Computed values

Q: What does evGW0@PBEsol give for LiBeZrAu (F-43m)?
A: The computed smallest direct gap is 1.415 eV.

Q: What does PBEsol give for wurtzite GaN?
A: The volume is 11.4 Å³ per atom.
Experimentally, it has a volume of 11.52 Å³/atom (diffraction).

Q: What does HSE06 give for RuAl₂ (No. 70) (-0.75% uniaxial strain along [010])?
A: The volume is 13.6 Å³ per atom.

Q: What does PBEsol give for Al5AsSb4 (Imm2) (on the lattice of Ga5AsSb4)?
A: The computed smallest direct gap is 0.875 eV.

Q: What does AM05+U give for CuZnHgBSe₄ (No. 82)?
A: The hole mass (harmonic mean over directions) is 0.315 m_e.

Q: What does HSE06 give for HfVN₂ (No. 59) (remark: not the ground state; doubtful)?
A: The volume is 10.3 Å³ per atom.

Q: What does PBEsol give for Ir2PdGa (P4/mmm) (remark: without LO-TO splitting)?
A: The highest zone-center phonon frequency is 237 cm⁻¹.

Task: estimate the r2SCAN result for LaPd₅P (No. 123).
Answer: lattice constant a 4.089 Å, lattice constant c 7.180 Å, density 9.711 g/cm³ and mean distance to the nearest neighbour 2.590 Å

Q: What does WC give for Mn₃Pt (No. 221) (+1% biaxial strain in the (110) plane)?
A: The density of states within about 0.2 eV of the Fermi level is 1.208 states/eV per atom, the mean Fermi velocity is 3.474 10⁵ m/s, the spin polarisation near the Fermi level is 16.09 % and the largest spin moment on one atom is 0.666 μB.
When Mn3Pt (Pm-3m) is measured, the ordered moment is 3 μB (for Mn, give or take 0.3, at 77 K, by neutron diffraction, on a powder).

Q: What does SevenNet-0+D3(BJ) (machine-learned potential) give for WSSe (No. 160)?
A: The volume is 18.5 Å³ per atom.

Task: estimate the PBEsol result for Sc₆In₂CN (No. 225).
Answer: density 4.927 g/cm³, mean distance to the nearest neighbour 2.409 Å, lattice constant a 8.914 Å, mean distance from N to its 6 nearest neighbours 2.221 Å and mean distance from C to its 6 nearest neighbours 2.236 Å

Task: estimate the r2SCAN+D3(BJ) result for InNbO₄ (No. 30) (+1.2% biaxial strain in the (001) plane).
Answer: volume 12.2 Å³ per atom
As measured, unstrained InNbO4 (P2/c) has a volume of 11.96 Å³/atom (diffraction).

Q: What does PET-OMAD-S (machine-learned potential) give for LaRhAl₅ (No. 123)?
A: The lowest optical phonon at the zone centre (negative if imaginary) is 122.9 cm⁻¹.

Q: What does HSEsol give for AlHfPd2 (P4/mmm)?
A: The density of states within about 0.2 eV of the Fermi level is 0.579 states/eV per atom and the mean Fermi velocity is 5.432 10⁵ m/s.

Task: estimate the PET-OMat-S (machine-learned potential) result for Ta₃Fe (No. 123) (remark: without LO-TO splitting).
Answer: highest zone-center phonon frequency 223 cm⁻¹

Q: What does r2SCAN+D3(BJ) give for Ti₂SiAsTe₂ (No. 115)?
A: The lowest optical phonon at the zone centre (negative if imaginary) is 71.31 cm⁻¹.